Computed values

| formula | symmetry | case | functional | remark | result | observed |
|---|---|---|---|---|---|---|
| Na2ThSnS4 | P2/m | - | HISS+SOC | - | calculated smallest direct gap 2.181 eV; hole mass (harmonic mean over directions) 0.678 m_e | - |
| cubic antiperovskite Ca₃GeO | - | - | B3PW91 | - | calculated band gap 0.86 eV | Ca3GeO (Imma): band gap 0.8 eV (powder, diffuse reflectance) |
| PdF₄ | Fdd2 | - | optB88-vdW | - | volume 12.7 Å³ per atom | volume 12.57 Å³/atom (diffraction) |
| ScCdGa | P6̄m2 | - | r²SCAN | - | density of states within about 0.2 eV of the Fermi level 0.609 states/eV per atom; mean Fermi velocity 5.001 10⁵ m/s; Drude plasma energy (mean over directions) 4.786 eV; Drude plasma energy (in the basal plane) 4.537 eV; Drude plasma energy (along c) 5.247 eV; resistivity times mean free path, ρλ (mean over directions) 12.50 10⁻¹⁶ Ω m² | - |
| ZrSnPtS₄Se₂ | Cm | - | SCAN+rVV10 | - | volume 23.4 Å³ per atom | - |
| SiF₃ | Fm3̄m | - | HSE | doubtful: it includes the strain energy of another functional's geometry | energy of formation -2.66 eV per atom | - |
| V₄C | I4₁/amd | - | GGA-PBEsol | without LO-TO splitting | top optical phonon 693 cm⁻¹ | - |
| KLiZnSe₂ | I4̄m2 | - | SOGGA | - | elastic Debye temperature 237.4 K | - |
| MgCu₂VTe₄ | I4̄2m | lattice fixed to that of MgCu₂SnTe₄ | r2SCAN+rVV10 | - | density of states within about 0.2 eV of the Fermi level 0.555 states/eV per atom; spin polarisation near the Fermi level 67.13 %; largest spin moment on one atom 1.871 μB | - |
| InSe | C2/m | -0.75% biaxial strain parallel to (100) | PET-MAD-S 1.6+D3(BJ) (machine-learned potential) | doubtful: it relaxed to a cell whose proportions differ from the given one's by over 8%; without LO-TO splitting | top optical phonon 229 cm⁻¹ | unstrained InSe (γ (3R), R3m): highest zone-centre phonon 225 cm⁻¹ (single crystal, A1 nonpolar mode, Raman scattering) |
| MgCd3Te3S | Cm | - | HSE | - | volume 32.1 Å³ per atom | - |
| Zr₂GaN | R3m | - | GGA-PBEsol | - | lowest optical phonon at the zone centre (negative if imaginary) 110.0 cm⁻¹; resistivity from phonons at 300 K (in the basal plane) 24.83 μΩ cm; resistivity from phonons at 300 K (along c) 48.91 μΩ cm; electron-phonon coupling constant λ 0.392; electrons' mean free path at 300 K 6.191 nm | - |
| NbTi₅C₆ | P3̄m1 | - | HISS | without LO-TO splitting | top optical phonon 785 cm⁻¹ | - |
| Ga₄AlP₅ | Imm2 | - | r²SCAN | doubtful | mean electron mass 0.34 electron masses | - |
| FeRhCoSi | F-43m | +1% uniaxial strain along [001] | MACE-MPA-0 (machine-learned potential) | - | volume 12.2 Å³ per atom | - |
| Cr₃Al | Pm3̄n | lattice fixed to that of Cr₃Si | MACE-MPA-0 (machine-learned potential) | without LO-TO splitting | top optical phonon 446 cm⁻¹ | - |
| BaMoRuAs₂ | I4̄m2 | - | optB86b-vdW | - | calculated band gap 0.00 eV | - |
| Si3C | P3m1 | at 10 GPa | HISS | - | density of states within about 0.2 eV of the Fermi level 0.160 states/eV per atom; mean Fermi velocity 5.515 10⁵ m/s | - |
| CaScCu₂Sn₂ | P3̄m1 | - | HSE | - | lowest optical phonon at the zone centre (negative if imaginary) 63.46 cm⁻¹ | - |
| LiVSe3 | Cm | - | GGA-PBEsol | - | energy of formation -0.57 eV per atom | - |
| BiSbSSe₂ | P3m1 | - | HSE06+D3(BJ) | - | energy of formation -0.36 eV per atom | - |
| TaPt | Amm2 | - | GGA-PBEsol | - | density of states within about 0.2 eV of the Fermi level 0.879 states/eV per atom; shear modulus (Hill average) 84.25 GPa; Young's modulus (Hill average) 227.2 GPa; Poisson's ratio (Hill average) 0.348; longitudinal speed of sound in a polycrystal 4.342 km/s; transverse speed of sound in a polycrystal 2.094 km/s | - |
| TaVGa | Imma | -1% biaxial strain parallel to (100) | r²SCAN | - | volume 14.9 Å³ per atom | - |
| SrCaAu₂Zn₂ | P3̄m1 | - | GGA-PBEsol | - | energy of formation -0.56 eV per atom | - |